First-principles data

Calculations on orthorhombic LiCaN (space group Pnma) with HSE06 hybrid DFT yield a computed electronic band gap of 2.37 eV.
Calculations on triclinic WMo2 (space group P-1) (-3% biaxial strain in the (010) plane) with PET-MAD-S 1.6 (machine-learned potential) yield an average volume per atom of 15.3 A^3/atom.
With PET-OMat-S (machine-learned potential), we obtain for In2Al3As5 (space group I-4m2) an average volume per atom of 25.8 A^3/atom.
Calculations on cubic KLiO (space group F-43m) with rSCAN yield a computed electronic band gap of 2.85 eV.
With DD-RSH-CAM, we obtain for tetragonal Ga2AlN3 (space group I-4m2) a computed lowest direct band-gap energy E_dir of 4.316 eV. Experiment gives Ga2AlN3 (alloy, P63mc) a band gap of 4.09 eV (film, photoluminescence peak).
Calculations on tetragonal LaAuGa6 (space group P4/mmm) (+2% biaxial strain in the (100) plane) with r2SCAN meta-GGA yield a DOS near E_F (about ±0.2 eV) of 0.243 states/eV per atom, an E_strain of 4.344 meV per atom and an average in-plane normal stress (+ tensile, − compressive) of 1.516 GPa.
With DFT (PBEsol), we obtain for orthorhombic ordered YSc0.5In0.5N2 (space group Cmmm) (-2.4% biaxial strain in the (001) plane) (remark: doubtful) a total (electronic + ionic) dielectric constant of 84.0.
With r2SCAN meta-GGA, we obtain for rhombohedral Ti2GaC (space group R-3m) a formation enthalpy of -0.86 eV atom⁻¹.